Formula	Space group	System	Theory	Remark	Calculated E_g^dir [eV]	experiment
vacancy-ordered double perovskite rubidium hexachloroplatinate	Fm-3m	-	HSE06@PBE	-	3.252	-
HfZr3O8	Amm2	-	LAK	-	4.918	-
GeSi5C6	P3m1	+3% uniaxial strain along [11-20]	PBEsol	-	2.949	-
YLuSi2O7	C2	-	HSE06@PBE	-	6.617	-
wurtzite BP	P63mc	-	WC	-	2.718	BP (F-43m): smallest direct gap = 4.25 eV (film, photo- and electroreflectance)
magnesium sulfide	R3m	-	r²SCAN+D3(BJ)	-	4.224	-
Ga2TeSe	-	nanosheet, -0.5% biaxial strain in its plane	LDA (VWN)	-	1.068	-
SnSi5C6	P3m1	-3% uniaxial strain along [1-100]	revPBE	-	2.446	-
NaCl-type strontium selenide	-	+1% biaxial strain in the (001) plane	PBEsol	-	2.650	unstrained SrSe (Fm-3m): smallest direct gap = 4.47 eV (single crystal, optical spectra)
ScAlN2	P4/mmm	on the lattice of ScGaN2	PBE	-	0.826	-
ScAl3N4	P3m1	at 8 GPa	HSE06	-	4.359	-
MgZnSnGeO6	R3	-	LDA	-	2.319	-
Sn2S3Se	P3m1	-1% biaxial strain in the (0001) plane	PBE0@PBE	-	2.701	-
GaAl2PAs2	P3m1	-	HSE06	-	2.068	-
SnGeSi14	P-42m	-	PBE0	-	1.542	-
cubic perovskite barium stannate	-	-	GW (G0W0@PBE)	-	1.821	smallest direct gap = 3.1 eV (cubic perovskite, single crystal, optical transmission)
barium hafnium tin oxide Ba3HfSn2O9	P4/mmm	-1% uniaxial strain along [110]	PBEsol	-	1.854	-
titanium orthosilicate	Cmmm	-	PBEsol	-	1.046	-
cesium mercury fluoride Cs2HgF4	I4/mmm	-	LDA	-	3.744	-
sodium lithium sulfide NaLiS2	P3m1	+1.5% biaxial strain in the (0001) plane, other dimensions held	HSE06@PBE	-	2.317	-
barium strontium zirconium oxide BaSr2Zr3O9	P4/mmm	-	HSE06@PBE	-	5.473	-
4H-silicon carbide	-	-	TPSS	-	3.452	SiC (3C, F-43m): smallest direct gap = 6.0 eV (298 K)
CdHgSeTe	Pmm2	-3% biaxial strain in the (001) plane	PBEsol+SOC	doubtful: the gap is so narrow that the bands may be crossed or inverted	0.036	-
HfSnS4	P-3m1	+1.2% biaxial strain in the (0001) plane	PBE0	-	3.313	-
silver bismuth oxide AgBiO2	P63/mmc	-	HSE06@PBE	-	2.750	-
Be2YN2Cl	P-6m2	+1.6% biaxial strain in the (0001) plane, other dimensions held	HSE06@PBE	-	3.154	-
zirconium titanate	P21	-	GW (G0W0@PBE)	-	4.077	ZrTiO4 (alloy, Pbcn): band gap = 3.65 eV (diffuse reflectance at room temperature)
AlSb	F-43m	-	GW (G0W0@PBE)	-	2.218	smallest direct gap = 2.22 eV (300 K)
tungsten molybdenum oxide WMoO6	Imma	at 4 GPa	r2SCAN	-	0.502	-
SnO2	P21/c	on the lattice of ZrO2	HSE06	-	2.388	unstrained SnO2 (P42/mnm): band gap = 3.6 eV (300 K, optical)
lithium zirconium molybdenum oxide Li2ZrMoO6	R3	-	HSE06	-	4.591	-
hafnium zirconium chloride HfZrCl8	P2	+3% biaxial strain in the (001) plane, other dimensions held	HSE06@PBE	-	5.317	-